Calculated properties

1. HfZrTi2O8 in Cm, -1.6% biaxial strain in the (001) plane: hybrid DFT (HSE06) calculated band gap 4.3 eV
2. wurtz-kesterite copper zinc silicon sulfide, (001) biaxial strain, ε = -3%: GW (G₀W₀@r2SCAN) calculated band gap 2.7 eV; vs measured: unstrained Cu2ZnSiS4 (α): band gap = 3.0 eV (approximate value)
3. CuPdSn6 in R-3: SG4 calculated band gap 0.0 eV
4. WV2S4Se2 in P-6m2, hexagonal, using the WTa2S4Se2 cell parameters: r2SCAN+D3(BJ) calculated band gap 0.0 eV
5. CuZnS2O8 in C2/m, monoclinic: hybrid DFT (HSE06) calculated band gap 3.1 eV
6. TaCo2Al in Fm-3m, -1% biaxial strain in the (110) plane: DFT (PBEsol) calculated band gap 0.0 eV
7. orthorhombic inverse perovskite Ca3SiO in Pnma, orthorhombic, (010) biaxial strain, ε = -0.5%: N12 (remark: doubtful) calculated band gap 0.0 eV; vs measured: unstrained Ca3SiO (Pnma): band gap = 0.87 eV (powder, diffuse reflectance)
8. Ni6Cu2Zn in Fmmm, orthorhombic: hybrid DFT (HSE06) (remark: doubtful: the cell isn't fully relaxed) calculated band gap 0.0 eV
9. HfZrMo4O16 in Pm, monoclinic: mBEEF calculated band gap 3.6 eV
10. HfMo5 in Cmmm, orthorhombic, using the TiMo5 cell parameters: HISS calculated band gap 0.0 eV
11. K3AlF6 in I4/m, on the lattice of Rb3AlF6: hybrid DFT (HSE06) calculated band gap 8.0 eV
12. CsBiCl6 in R-3m, rhombohedral: MS2 calculated band gap 1.2 eV